Computed values

formula	symmetry	system	observed	functional	remark	result
Cu2O	Pn-3m	Mg on Cu's site next to Zn on Cu's site	-	hybrid DFT (HSE06)	shallow levels aren't counted	most positive stable net charge 2 e
MoMgO4	C2/c	-	MoMgO4 (C2/m): volume = 13.23 Å³/atom (293 K, diffraction)	r2SCAN+rVV10	-	cell volume per atom 11.6 A^3/atom